[MS2] hexagonal Rh₃YB₂ (P6/mmm): calculated E_g = 0.00 eV
[LDA] cubic Cu₄RuTi (F4̄3m), same cell size and shape as TiAgCu₄: calculated E_g = 0.00 eV
[LDA] SnSiC3 (R-3m), on the lattice of GeSiC3: calculated E_g = 0.00 eV
[B3PW91] monoclinic ordered Cs₀.₅Rb₀.₅H₂N (Pm): calculated E_g = 3.71 eV
[r2SCAN+rVV10] cubic AgNi₃N (Pm3̄m), under biaxial strain of +1.5% in the (001) plane: calculated E_g = 0.00 eV
[AM05] NaLa2TaS4O2 (P1): calculated E_g = 1.55 eV
[HSE06] tetragonal ZrTi₄N₄ (I4/m), -4.5% biaxial (001) strain at constant perpendicular cell length: calculated E_g = 0.00 eV
[HSE06+D3(BJ)] monoclinic Sc₃YS₆ (Cm): calculated E_g = 2.36 eV
[HSE06] rhombohedral BiRb₂CsF₆ (R3), under biaxial strain of +1% in the (0001) plane: calculated E_g = 6.19 eV
[HSE06] monoclinic Ti₂MoZrSi₄ (Pm): calculated E_g = 0.00 eV
[HSE12s] rhombohedral Ga₅InBP₇ (R3m), same cell size and shape as InGa₅BAs₇: calculated E_g = 0.61 eV
[HISS] orthorhombic AgBa₂ (Amm2): calculated E_g = 0.00 eV
[HISS] tetragonal ZnMgLa₂N (P4/mmm), at a pressure of 1.5 GPa: calculated E_g = 0.00 eV
[vdW-DF3-opt2] YMg2Si2 (C2/m): calculated E_g = 0.00 eV
[HISS] tetragonal ordered Mg₀.₄Cd₀.₂Zn₀.₄Se (I4̄m2), same cell size and shape as Mg₂CdZn₂S₅: calculated E_g = 3.64 eV
[mTASK] monoclinic barium metaniobate (C2/m): calculated E_g = 4.56 eV [lab value: BaNb2O6 (C2221): band gap = 3.84 eV (powder, diffuse reflectance)]
[PBEsol] Sr4Au4In3Ag (P1): calculated E_g = 0.00 eV
[vdW-DF-C09] rhombohedral TiBaP₂ (R3̄m): calculated E_g = 0.00 eV
[QSGW] In2GaP3 (P3m1): calculated E_g = 1.71 eV
[PBEsol] rhombohedral YCsTe₂ (R3m): calculated E_g = 1.23 eV
[PBEsol] Y2ScInN4 (Cmmm), at 5 GPa: calculated E_g = 0.72 eV
[HSE06] triclinic SnCoCl₅F (P1): calculated E_g = 3.41 eV
[HSE06] tetragonal Ni₂TaSi₂ (I4/mmm), at a pressure of 10 GPa: calculated E_g = 0.00 eV
[PBE0] monoclinic PdRb₂SeS (C2/m): calculated E_g = 2.77 eV